compound & symmetry & case & theory & remark & result & experiment \\
\hline
HfTiS3Se & Pm & +1.5% biaxial strain in the (100) plane & HSE12 & - & calculated energy gap 1.23 eV & - \\
Ni$_3$PtFe$_3$Mn & P$\bar{4}$m2 & - & LDA & doubtful: it includes the strain energy of another functional's geometry & formation energy per atom -0.01 eV atom⁻¹ & - \\
CuCsBr$_3$ & I4/mmm & - & SCAN & doubtful: it includes the strain energy of another functional's geometry & formation energy per atom -1.22 eV atom⁻¹ & - \\
Rh2CoAl3 & Cmmm & - & WC & - & near-Fermi-level density of states (DOS, window half-width ≈ 0.2 eV) 0.362 states/eV per atom & - \\
SnPt$_2$U$_2$ & P4/mbm & - & GGA-PBEsol & - & average volume per atom 21.2 Å³ per atom & - \\
C$_{10}$H$_4$Cl$_2$N$_4$Se$_4$ & P2$_1$/c & - & rVV10 & - & effective mass of electrons 0.74 m_e & - \\
TiTa$_2$HfO$_8$ & P2/m & at 7.5 GPa & PET-OMat-S (machine-learned potential) & - & average volume per atom 11.6 Å³ per atom & - \\
Ga$_2$Zn$_2$MgSr & P$\bar{3}$m1 & - & PET-OMat-S (machine-learned potential) & - & elastic stiffness coefficient c$_{44}$ 17.94 GPa; ν$_{VRH}$ 0.282; isotropic aggregate V$_P$ 3.848 km/s; v$_t$ (polycrystal) 2.118 km/s; Debye temperature Θ$_D$ from the average sound velocity 253.2 K & - \\
GaSn$_8$N$_4$ & I4/m & - & r²SCAN & - & mass density 6.712 g/cm3; mean nearest-neighbor separation 2.242 Å; a 12.51 Å; cell parameter along the c axis 3.403 Å; average of the 3 shortest interatomic distances from the Sn site 2.538 Å & - \\
PdIr & I4$_1$/amd & - & HISS & without LO-TO splitting & highest Γ-point phonon frequency 253 1/cm & - \\
Zn$_2$Pb$_2$S$_3$Te & Amm2 & on the lattice of Pb2Cd2S3Te & SG4 & - & hole conductivity effective mass (directional harmonic mean) 0.657 m_e & - \\
K3Tl2AuO2Te & P-4m2 & - & GGA-PBEsol & - & average volume per atom 28.4 Å³ per atom & - \\
NiAu$_5$Sb & P4/mmm & on the lattice of Au5NiAs & PET-OMat-S (machine-learned potential) & - & bulk modulus B 141 GPa & - \\
Au$_4$Ti & I4/m & +2% biaxial strain in the (001) plane & HSE & - & average volume per atom 17.0 Å³ per atom & - \\
Ni$_4$PdPtFe$_2$ & P4/mmm & - & GGA-PBEsol & - & elastic stiffness coefficient c$_{44}$ 141.9 GPa; ν$_{VRH}$ 0.297; isotropic aggregate V$_P$ 5.672 km/s; v$_t$ (polycrystal) 3.045 km/s; Debye temperature Θ$_D$ from the average sound velocity 443.7 K & - \\
In$_3$Au$_4$Y$_2$ & P$\bar{3}$m1 & on the lattice of Y2Ni4In3 & r²SCAN & - & near-Fermi-level density of states (DOS, window half-width ≈ 0.2 eV) 0.291 states/eV per atom & - \\
Ni$_6$Mn$_3$CrNb$_2$ & C2/m & on the lattice of Nb2CrMn3Ru6 & HISS & - & magnetic moment 1.41 μ_B/atom & - \\
CuAgRuCo & Pmm2 & - & GGA-PBEsol & - & near-Fermi-level density of states (DOS, window half-width ≈ 0.2 eV) 1.072 states/eV per atom; mean magnitude of the group velocity on the Fermi surface 2.886 10⁵ m/s; near-E$_F$ spin polarization -41.55 %; G$_{Hill}$ 60.04 GPa; VRH-averaged elastic modulus E 163.4 GPa; largest on-site spin moment 1.559 μ_B & - \\
NiCo$_4$Fe$_5$ & P4/m & +4.5% shear strain between [100] and [001] & optPBE-vdW & - & magnetic moment 2.08 μ_B/atom & unstrained NiCo4Fe5 (alloy, Im-3m): saturation moment per atom = 2.126 μB (300 K, VSM saturation at room temperature) \\
MnCaF$_6$ & Fm$\bar{3}$m & - & r²SCAN & - & average volume per atom 16.6 Å³ per atom & - \\
ordered GaP$_{0.4}$As$_{0.6}$ & I$\bar{4}$m2 & - & r²SCAN & - & formation energy per atom -0.47 eV atom⁻¹ & - \\
Pt2Cu4Al9 & P-3m1 & - & r²SCAN & - & near-Fermi-level density of states (DOS, window half-width ≈ 0.4 eV) 0.226 states/eV per atom & - \\
V2Ru4ZnSi & P4/nmm & +4.5% biaxial strain in the (100) plane, other dimensions held & SG4 & - & near-Fermi-level density of states (DOS, window half-width ≈ 0.4 eV) 0.449 states/eV per atom & - \\
In$_2$K$_3$Br$_5$ & I4/mmm & -1.2% biaxial strain in the (100) plane & vdW-DF-cx & - & calculated energy gap 1.77 eV & - \\